Simulation summary

In the lab, SnTe (Fm-3m) shows a volume of 31.45 Å³/atom (diffraction). Calculations on rock-salt SnTe (space group Fm-3m) with vdW-DF-cx yield a volume of 32.2 Å³ per atom. As measured, Pt3In (Pm-3m) has a volume of 15.86 Å³/atom (diffraction). With LAK, we obtain for L12 Pt3In (space group Pm-3m) a volume of 17.0 Å³ per atom. With LAK, we obtain for the aluminum indium gallium oxide AlInGa₂O₆ (space group P3̄m1) a mean electron mass of 0.29 electron masses. With HSE06@PBE, we obtain for a two-dimensional crystal of SnGeSSe (+1% uniaxial strain along a shortest lattice vector) a calculated smallest direct gap of 1.542 eV. With Stillinger-Weber (force field), we obtain for Hg₂Cd₂S₃Se (space group P3m1) (remark: without LO-TO splitting) a top optical phonon of 370 cm⁻¹. Calculations on InAl₂Sb₂As (space group Imm2) with HSE06@PBE yield a calculated band gap of 1.19 eV. Calculations on the zirconium beryllium silicide ZrBeSi (space group P6₃/mmc) (+1.5% biaxial strain in the (10-10) plane, other dimensions held) with WC yield a calculated band gap of 0.00 eV. With MACE-MPA-0 (machine-learned potential), we obtain for CoNiCu intermetallic (space group C2) a lowest optical phonon at the zone centre (negative if imaginary) of 112.4 cm⁻¹. With optB88-vdW, we obtain for Mo2STe3 (space group Imm2) (+1% biaxial strain in the (010) plane) (remark: doubtful: the gap is so narrow that the bands may be inverted) a hole mass (harmonic mean over directions) of 1.120 m_e. With r²SCAN, we obtain for the tin zirconium selenide SnZrSe₄ (space group I4̄) (+2% biaxial strain in the (001) plane) a volume of 33.5 Å³ per atom. Calculations on Ge₂HfTiO₆ (space group I4mm) with SevenNet-0 (machine-learned potential) yield an energy of formation of -2.29 eV per atom. Calculations on the lanthanum cadmium germanide LaCd₂Ge₂ (space group P3̄m1) with LAK yield a density of states within about 0.2 eV of the Fermi level of 0.442 states/eV per atom.